{"formula": "Cd6SeS3Te2", "sg": "C2", "xc": "PET-OMAD-S+D3(BJ) (machine-learned potential)", "volume [Å³/atom]": 27.3}
{"formula": "AlB3Sb4", "sg": "R3m", "xc": "r²SCAN", "volume [Å³/atom]": 20.8}
{"formula": "gamma titanium aluminide", "xc": "MACE-MPA-0 (machine-learned potential)", "volume [Å³/atom]": 16.3}
{"formula": "InGa2P2As", "sg": "I-4m2", "case": "2 GPa", "xc": "GFN1-xTB (tight binding)", "volume [Å³/atom]": 23.0}
{"formula": "Ga5N2Sb3", "sg": "Imm2", "xc": "PET-OMAD-S (machine-learned potential)", "volume [Å³/atom]": 18.6}
{"formula": "Pt4AgTi4Cu", "sg": "Pmm2", "xc": "PBEsol", "volume [Å³/atom]": 14.9}
{"formula": "HfRu3B", "sg": "Pm-3m", "xc": "HSE06", "volume [Å³/atom]": 13.5}
{"formula": "HfTa2Al4", "sg": "I4/mmm", "xc": "r²SCAN", "volume [Å³/atom]": 17.2}
{"formula": "ZrTi3N2S2", "sg": "P3m1", "xc": "PBEsol", "volume [Å³/atom]": 12.5}
{"formula": "Nb2PtAl3", "sg": "Cmmm", "case": "-1% biaxial strain in the (001) plane", "xc": "PET-OMAD-S (machine-learned potential)", "volume [Å³/atom]": 15.5}
{"formula": "V2CuS4", "sg": "Imm2", "case": "5 GPa", "xc": "WC", "volume [Å³/atom]": 16.7}
{"formula": "Pd2CuZn", "sg": "P-1", "xc": "PET-MAD-S 1.6 (machine-learned potential)", "volume [Å³/atom]": 13.7}
{"formula": "VRhZn", "sg": "P4/nmm", "case": "-1% biaxial strain in the (001) plane", "xc": "r²SCAN", "volume [Å³/atom]": 13.3}
{"formula": "Ti6Nb4CoPd", "sg": "I4/mmm", "case": "under biaxial strain of +1% in the (110) plane", "xc": "MS0", "volume [Å³/atom]": 16.3}
{"formula": "RhCu2", "sg": "P-3m1", "xc": "PBEsol", "volume [Å³/atom]": 12.2}
{"formula": "Ca2RhNiZn", "sg": "Imm2", "xc": "HISS", "volume [Å³/atom]": 19.8}
{"formula": "MgYAlSn2", "sg": "P3m1", "xc": "HSE03", "volume [Å³/atom]": 26.2}
{"formula": "YScGe2", "sg": "Pm", "xc": "r2SCAN+SOC", "volume [Å³/atom]": 21.0}
{"formula": "YIn", "sg": "R-3m", "experimental value": "YIn (Pm-3m): volume 27.65 Å³/atom (diffraction)", "xc": "PBEsol", "volume [Å³/atom]": 25.4}
{"formula": "vanadium diboride", "sg": "R-3m", "experimental value": "VB2 (P6/mmm): volume 7.93 Å³/atom (295 K, diffraction)", "xc": "r²SCAN", "volume [Å³/atom]": 8.8}
{"formula": "Si5CGe4", "sg": "I-4m2", "case": "at 3 GPa", "xc": "rMS-RPBEl", "volume [Å³/atom]": 18.3}
{"formula": "LaLu3S4F4", "sg": "Imm2", "xc": "PBEsol", "volume [Å³/atom]": 16.5}
{"formula": "MgTi2Au3", "sg": "P4/mmm", "xc": "SevenNet-l3i5 (machine-learned potential)", "remark": "doubtful: it relaxed to a cell whose proportions differ from the given one's by over 8%", "volume [Å³/atom]": 17.9}
{"formula": "Ba4Au2AsP", "sg": "P2/m", "xc": "PBEsol", "volume [Å³/atom]": 35.3}
{"formula": "PtIrAl2", "sg": "Fm-3m", "xc": "GAM", "volume [Å³/atom]": 14.2}
{"formula": "Mg3PtAu2", "sg": "P4/mmm", "xc": "HSE06", "volume [Å³/atom]": 16.9}
{"formula": "sulfur", "sg": "Cmme", "experimental value": "S (Fddd): volume 25.52 Å³/atom (diffraction)", "xc": "rVV10", "remark": "doubtful: it relaxed to a cell whose proportions differ from the given one's by over 8%", "volume [Å³/atom]": 24.5}
{"formula": "ZrVO4", "sg": "Pc", "xc": "r²SCAN", "volume [Å³/atom]": 10.7}
{"formula": "BaAuZn2", "sg": "R-3m", "xc": "TM", "volume [Å³/atom]": 24.4}
{"formula": "SrSnF6", "sg": "R-3", "xc": "LDA", "volume [Å³/atom]": 12.3}
{"formula": "CaZn2P2", "sg": "P-3m1", "experimental value": "volume 19.31 Å³/atom (diffraction)", "xc": "r²SCAN", "volume [Å³/atom]": 19.0}
{"formula": "hexagonal Al4SiC4", "case": "uniaxial strain ∥ [1-100]: +2%", "experimental value": "unstrained Al4SiC4 (P63mc): volume 11.20 Å³/atom (298 K, diffraction)", "xc": "HSE06", "volume [Å³/atom]": 11.3}